DFT results

PuZn2 (P6/mmm) / DFT-HSE06 / V/N 20 Å^3/atom; vs experiment: PuZn2 (Fd-3m): volume = 19.47 Å³/atom (diffraction)
Sc5Ge3 (No. 193), +0.8% uniaxial strain parallel to [1-100] / DFT-PBEsol / V/N 20 Å^3/atom
Nb3AlN2 (No. 194), (0001) biaxial strain, ε = -2% / HISS / V/N 13 Å^3/atom
RbNaRhF6 (No. 149) / DFT-PBEsol / V/N 18 Å^3/atom
PdNi3GeSi3 (No. 146) / PET-OMat-S (machine-learned potential) / V/N 13 Å^3/atom
K2TiBr4I2 (No. 12) / DFT-r2SCAN / V/N 35 Å^3/atom
Ta2NbRe4 (No. 12) / r²SCAN-L / V/N 16 Å^3/atom
monoclinic Ag2CO3, -0.75% uniaxial strain parallel to [100] / PET-MAD-S 1.6 (machine-learned potential) / V/N 12 Å^3/atom; vs experiment: unstrained Ag2CO3 (P21/m): volume = 12.57 Å³/atom (diffraction)
CdRh2Se4 (No. 12) / DFT-PBEsol / V/N 21 Å^3/atom
Ga2Al3P5 (Cm), -0.75% uniaxial strain along [100] / DFT-r2SCAN / V/N 20 Å^3/atom
Ti3Se4 (No. 12), at 4 GPa / DFT-PBEsol / V/N 18 Å^3/atom
ordered Zr0.75Ti0.25O2 (No. 121) / rigid-ion Morse (force field) / V/N 11 Å^3/atom
Sr3AsClBr2 (No. 123), (001) biaxial strain, ε = -0.5% / DFT-r2SCAN / V/N 34 Å^3/atom
ordered Ga0.5Al0.5Se0.875S0.125 (No. 156), at 1.5 GPa / r²SCAN+D3(BJ) / V/N 23 Å^3/atom
Kr (No. 194), at 8 GPa / DFT (LDA) / V/N 26 Å^3/atom
Hf2Nb2WC5 (No. 160), R3m configuration, 20% heteroatomic pairs / DFT-r2SCAN / V/N 11 Å^3/atom
CaAu5Si2 (Immm) / DFT-PBEsol / V/N 19 Å^3/atom
Hf3Zr2VN6 (No. 156), (0001) biaxial strain, ε = +1% / DFT-PBEsol / V/N 11 Å^3/atom
C24H15NF6O8S8 (No. 2) / DFT (LDA) / V/N 10 Å^3/atom
C4H6N2O4 (P-1), at 2 GPa / rVV10 / V/N 8 Å^3/atom; vs experiment: C4H6N2O4 (P-1) at ambient pressure: volume = 9.08 Å³/atom (150 K, diffraction)
CsCl-type TiRu / MACE-MPA-0 (machine-learned potential) / V/N 15 Å^3/atom; vs experiment: volume = 14.42 Å³/atom (diffraction)
Ni4Zn3 (I4/mmm) / DFT-PBEsol / V/N 11 Å^3/atom
ordered In0.6Al0.4P (No. 160) / DFT-PBEsol / V/N 23 Å^3/atom
BaYb2NiO5 (Immm), +0.75% uniaxial strain along [001] / PET-OMat-S (machine-learned potential) / V/N 14 Å^3/atom; vs experiment: unstrained BaYb2NiO5 (Immm): volume = 13.11 Å³/atom (diffraction)
Ca3Cu2O4Cl2 (No. 139), (100) biaxial strain, ε = +1% / PET-OMat-S (machine-learned potential) / V/N 15 Å^3/atom
In2Se (Pnnm), at 8 GPa / SevenNet-0 (machine-learned potential) / V/N 24 Å^3/atom
ordered Ge0.75Si0.25 (No. 51) / MACE-MPA-0 (machine-learned potential) / V/N 22 Å^3/atom
Ti3Mo5 (No. 229) / DFT-PBEsol / V/N 15 Å^3/atom
LuCu2O4 (No. 88) / SevenNet-l3i5 (machine-learned potential) / V/N 11 Å^3/atom
Ti6PdSn (No. 143) / PET-OMAD-S (machine-learned potential) / V/N 16 Å^3/atom
TiMn2B4 (No. 71) / DFT-PBEsol / V/N 8 Å^3/atom
CaIr2In9 (No. 191) / DFT-r2SCAN / V/N 24 Å^3/atom